Computed values

## HfPtS2Se2 in Imm2, (110) surface, 15.8 Å film
RPBE results
E_vac − E_VBM: 5.59 eV

## Li2GeO3 in Cmc21, (100) facet, 4.8-Å-thick slab
HSE06@PBE results
E_vac − E_VBM: 7.34 eV

## MgCdSe2 in I-42d, (110) surface, 17.0 Å film
PBE0@PBE results
E_vac − E_VBM: 7.01 eV

## anti-CdCl2-type Cs2O in R-3m, (11-20) facet, 14.4-Å-thick slab
DFT-r2SCAN results
E_vac − E_VBM: 2.12 eV

## In2CS in R3m, (11-20) facet, 3.8-Å-thick slab
DFT (LDA) results
E_vac − E_VBM: 5.36 eV

## In3As2Sb in P3m1, (11-20) facet, 6.6-Å-thick slab
DFT-HSE06 results
E_vac − E_VBM: 5.18 eV

## SnSi5 in P3m1, (11-20) facet, 4.0 Å thick hydrogen-passivated film
DFT-r2SCAN results
E_vac − E_VBM: 5.23 eV

## InGaAl2Sb4 in Cm, (010) facet, 8.8-Å-thick slab
LAK results
E_vac − E_VBM: 4.87 eV

## InAl2As2Sb in Imm2, (100) facet, 8.4-Å-thick slab
DFT (LDA) results
E_vac − E_VBM: 5.06 eV

## InGaSb2 in P3m1, (11-20) facet, 6.8-Å-thick slab
DFT-PBE results
E_vac − E_VBM: 4.89 eV

## PdPtCl4 in Pc, freestanding sheet, 2L
HSE06@PBE results
E_vac − E_VBM: 7.39 eV

## B4 MgSe, (11-20) facet, 8.4-Å-thick slab
optB88-vdW results
E_vac − E_VBM: 6.56 eV

## CdZnO2 in Pmn21, (010) facet, 6.1-Å-thick slab
DFT-r2SCAN results
E_vac − E_VBM: 5.64 eV

## antifluorite Li2Se, (110) facet, 12.8-Å-thick slab
DFT-r2SCAN results
E_vac − E_VBM: 5.50 eV

## MoTe2, freestanding sheet
DFT-r2SCAN results
E_vac − E_VBM: 5.06 eV

## rock-salt ZnO in Fm-3m, (001) facet, 4.3-Å-thick slab
DFT-PBEsol results
E_vac − E_VBM: 5.27 eV
expt.: ZnO (P63mc): ionisation energy 7.82 eV (photoemission threshold)

## rock-salt LiCl in Fm-3m, (110) facet, 14.3-Å-thick slab
DFT-PBEsol results
E_vac − E_VBM: 6.69 eV

## α-cristobalite GeO2 in P41212, (001) surface, 9.0 Å film
HSE06@PBE results
E_vac − E_VBM: 9.43 eV

## GaBP2 in R3m, (11-20) facet, 7.0-Å-thick slab
optB88-vdW results
E_vac − E_VBM: 5.43 eV

## CoSBr in Pmmn, freestanding sheet, 2L
DFT-r2SCAN results
E_vac − E_VBM: 6.11 eV

## A-type Y2O3 in P-3m1, (0001) facet, 5.9-Å-thick slab
HSE06@PBE results
E_vac − E_VBM: 7.59 eV

## In2SbAs in Cm, (010) facet, 20.1-Å-thick slab
DFT-PBEsol results
E_vac − E_VBM: 4.65 eV

## wurtzite BeSe, (11-20) facet, 11.0-Å-thick slab
DFT-PBE results
E_vac − E_VBM: 6.03 eV

## Ga4AlSb5 in Imm2, (100) facet, 4.3-Å-thick slab
DFT (LDA) results
E_vac − E_VBM: 5.01 eV

## GeSiO4 in Cmmm, (010) facet, 6.1-Å-thick slab
DFT-r2SCAN results
E_vac − E_VBM: 8.33 eV

## ZrO2, (010) film, about 8 Å thick, with Hf for the outermost Zr
HSE06@PBE results
E_vac − E_VBM: 5.10 eV

## SnSiO4 in P21212, (010) facet, 4.9-Å-thick slab
WC results
E_vac − E_VBM: 7.93 eV

## InAlNSb in P3m1, (11-20) facet, 5.9-Å-thick slab
r2SCAN+SOC results
E_vac − E_VBM: 4.86 eV

## TaVO5 in P21/m, (010) facet, 5.6-Å-thick slab
r2SCAN+rVV10 results
E_vac − E_VBM: 7.24 eV

## 2H-WS2 in P63/mmc, freestanding sheet, number of layers: 1
rev-vdW-DF2 results
E_vac − E_VBM: 5.92 eV
expt.: WS2 (R3m): ionisation energy 5.74 eV (film, 1 layer)

## LaCuOSe in P4/nmm, (100) facet, 6.0-Å-thick slab
DFT-HSE06 results
E_vac − E_VBM: 3.88 eV

## Ge2Sb2S5 in P-3m1, sheet, 1 layer
rev-vdW-DF2 results
E_vac − E_VBM: 5.77 eV